ordered Ge0.25Si0.75 in Pmn2_1, #31 by PBEsol → computed direct gap Eg,dir 0.526 eV
Cs2GeCl2Br2 in I4/mmm by rSCAN → computed direct gap Eg,dir 1.857 eV
Ag2 Cl6 Ge1 Sr1 in R3, #146 by WC → computed direct gap Eg,dir 2.817 eV
Cl4 Cs2 Rb1 Tl1 in I4/mmm, #139, +2% uniaxial strain along [001], other dimensions held by PBEsol+D3(BJ) → computed direct gap Eg,dir 3.856 eV
Rb2TeI6 in Fm-3m, on the lattice of Cs2TeI6 by EV93 → computed direct gap Eg,dir 1.870 eV
SrMoO4 in P4/nbm by DD-r2SCANH → computed direct gap Eg,dir 5.923 eV
Li4Se3S in P3m1 by GLLB-SC → computed direct gap Eg,dir 1.150 eV
ordered Mg0.25Zn0.75Se in P-43m, #215 by HISS+SOC → computed direct gap Eg,dir 2.937 eV, mh* (harmonic average over directions) 0.337 m_e, G_Hill 27.00 GPa, VRH Young's modulus 70.87 GPa, C11 85.48 GPa, C12 51.61 GPa
ordered In0.5Ga0.5As0.25P0.5Sb0.25 in P2, #3, at 2 GPa by HSEsol → computed direct gap Eg,dir 0.611 eV
Ca3 S4 Sb2 Te2 in R-3m, #166, +0.75% biaxial strain in the (0001) plane by r2SCAN+D3(BJ) → computed direct gap Eg,dir 1.240 eV
Li1 Pt1 Ti1 Tl1 in F-43m, #216 by HSEsol → computed direct gap Eg,dir 1.833 eV
ordered Cs0.5RbNa1.5Bi in R-3m, #166 by PBEsol (remark: doubtful: the gap is so narrow that the bands may be crossed or inverted) → computed direct gap Eg,dir 0.144 eV
Al2SSe2 in Cm, on the lattice of Ga2SSe2 by optB88-vdW → computed direct gap Eg,dir 1.468 eV
half-Heusler ZrRhBi, on the lattice of ZrRhSb by PBEsol → computed direct gap Eg,dir 1.646 eV
Al2 Ca1 O6 Sn1 in R3, #146 by HSE06 → computed direct gap Eg,dir 4.384 eV
Ag1 Ba1 Cu1 Ge1 S3 Se1 in P1, #1, on the lattice of SrCuAgGeS3Se by HSE06 → computed direct gap Eg,dir 1.998 eV
Mo1 O4 Sn1 in P2_13, #198, -1.5% biaxial strain in the (001) plane by DD-RSH-CAM → computed direct gap Eg,dir 4.689 eV
Ag2O3 (silver(III) oxide) in Fdd2, #43, +3% uniaxial strain along [001], other dimensions held by HSE06 → computed direct gap Eg,dir 2.119 eV, strain energy per atom 2.499 meV/atom, σ_uniaxial (tensile > 0) 2.032 GPa
ordered Ge0.125Si0.875 in Cm, #8, -2.4% biaxial strain in the (001) plane, other dimensions held by GFN1-xTB (tight binding) → computed direct gap Eg,dir 0.695 eV
α-germanium telluride, +1% uniaxial strain along [1-100] by r²SCAN → computed direct gap Eg,dir 0.841 eV
Ca1 Hf2 Mg1 O6 in Imm2, #44 by evGW0@r2SCAN → computed direct gap Eg,dir 6.037 eV
N6 Zn1 in P2_1/c, #14, +1% biaxial strain in the (100) plane by r2SCAN+D3(BJ) → computed direct gap Eg,dir 4.277 eV
GaSbSSe2 in P3m1 by HSE06+D3(BJ) → computed direct gap Eg,dir 0.691 eV
CuIn2PS2 in I-4m2 by B1WC → computed direct gap Eg,dir 0.813 eV
Bi1 O8 Sb3 in C2, #5, +2% biaxial strain in the (001) plane by B3LYP → computed direct gap Eg,dir 4.115 eV
O3 Pb2 Zn1 in Immm, #71 by r2SCAN+rVV10 → computed direct gap Eg,dir 1.046 eV
O4 Sb2 Sr1 in C2/m, #12 by HISS+SOC → computed direct gap Eg,dir 4.618 eV
orthorhombic GeS in Pnma, +1.6% uniaxial strain along [001], other dimensions held by rVV10 → computed direct gap Eg,dir 1.451 eV; vs measured: unstrained GeS (Pnma): smallest direct gap 1.6 eV (single crystal, room-temperature absorption)
K3 Nb1 S4 in I-43m, #217, on the lattice of Tl3NbS4 by PBEsol → computed direct gap Eg,dir 2.116 eV
ordered Si0.5Ge0.5Cl2 in Pmn2_1, #31, +1% biaxial strain in the (100) plane by HSE06+D3 → computed direct gap Eg,dir 2.966 eV, strain energy per atom 0.011 meV/atom, avg. in-plane stress (+ = tension) 0.118 GPa
CsBrF6 (cesium hexafluorobromate) in R-3m, #166, +2.25% biaxial strain in the (11-20) plane, other dimensions held by r2SCAN+D4 → computed direct gap Eg,dir 4.242 eV
Ag2 Cd1 Ge1 Se3 Te1 in Cm, #8, -0.8% biaxial strain in the (010) plane by HSE06 → computed direct gap Eg,dir 0.743 eV, strain energy per atom 0.849 meV/atom, avg. in-plane stress (+ = tension) -0.608 GPa